crystal, space group, system, observed, functional, remark, result
WSSe, -, sheet, -, HSE06@PBE, doubtful, ionization potential 5.97 eV
CsMg2Cu2As3, "Pmmm, No. 47", at 1.5 GPa, -, hybrid DFT (HSE06), -, computed E_gap 0.00 eV
HfGeO4, "C2/m, No. 12", -, HfGeO4 (I41/a): volume 10.34 Å³/atom (diffraction), DFT-PBEsol, -, mean atomic volume 12.7 Å^3/atom
LaPo, "Fm-3m, No. 225", -, -, hybrid DFT (HSE06), -, DOS within ~0.2 eV of EF 0.606 states/eV per atom; average Fermi velocity 7.951 10⁵ m/s
WMnPd4, P4/mmm, -, -, DFT (r2SCAN), not the ground state, computed E_gap 0.00 eV
scheelite-type BaWO4, I41/a, -2.4% uniaxial strain along [001], -, hybrid DFT (HSE06), -, mean atomic volume 16.8 Å^3/atom
CuNCO, Cm, -, -, r2SCANh, -, computed E_gap 3.41 eV
CuAlSiTe4, "I-4, No. 82", -3% biaxial strain in the (001) plane, -, DFT-PBEsol, -, mean atomic volume 27.9 Å^3/atom
NiPt, P2/m, +1% uniaxial strain along [001], -, MACE-MPA-0 (machine-learned potential), -, mean atomic volume 13.5 Å^3/atom
SrAuO2, "R-3m, No. 166", -, -, DFT (r2SCAN), -, computed E_gap 0.00 eV
Ti3Ru5, "Cmmm, No. 65", -, -, MACE-MPA-0 (machine-learned potential), -, mean atomic volume 14.4 Å^3/atom
Fe4ZnGaN2, P-6m2, -, -, PET-OMat-S (machine-learned potential), doubtful: it relaxed to a cell whose proportions differ from the given one's by over 8%, VRH shear modulus G 59.37 GPa; isotropic Young's modulus in the Voigt–Reuss–Hill (VRH) scheme 153.7 GPa; elastic modulus C11 188.6 GPa; elastic modulus C12 94.01 GPa; elastic modulus C13 83.19 GPa; elastic modulus C33 223.7 GPa
W3S5Se, P3m1, -, -, HSE06+D3(BJ), -, computed Eg (direct) 1.823 eV
IrPd4Zn5, P4/mmm, -, -, DFT (r2SCAN), -, computed E_gap 0.00 eV
NbHfPt2Se8, C2/m, on the lattice of NbHfPt2S8, -, hybrid DFT (HSE06), -, computed E_gap 0.00 eV
C8H4Br2O2, C2/c, -, "volume 13.29 Å³/atom (200 K, diffraction)", r2SCAN+D3(BJ), -, mean atomic volume 12.9 Å^3/atom
As2S2Se, "R3m, No. 160", -, -, HSE06+D3(BJ), -, electron band mass 0.23 m_e
Pb3S2Te, "P63mc, No. 186", -, -, DFT (r2SCAN), -, electron band mass 1.18 m_e
brownmillerite Ba2In2O5, -, -1% biaxial strain in the (001) plane, -, DFT (r2SCAN), -, longest O–neighbour distance in the first coordination sphere 2.292 angstrom; perpendicular strain ε⊥ along the (001) normal 0.852 %
V2RhPt, "P4/mmm, No. 123", -, -, PET-OMat-S (machine-learned potential), -, bulk modulus B0 225 GPa
Cu4Ag2PdIn3Sn2, "Pm, No. 6", -, -, DFT (r2SCAN), -, smallest first-neighbour distance of tin 2.554 angstrom; longest Sn–neighbour distance in the first coordination sphere 3.290 angstrom
Mo2O3, "R-3c, No. 167", -2% uniaxial strain along [11-20], -, DFT (r2SCAN), -, mean atomic volume 10.4 Å^3/atom
MnRuRhGa, "R3m, No. 160", at 12 GPa, -, DFT (LDA), -, total magnetic moment per atom 0.00 μB/atom
Sr2YO3, P-3m1, P-3m1 order with 17% unlike pairs, -, SCAN+rVV10, doubtful: it includes the strain energy of another functional's geometry, energy relative to the P-3m1 ordering with 33% unlike pairs 11.59 meV per atom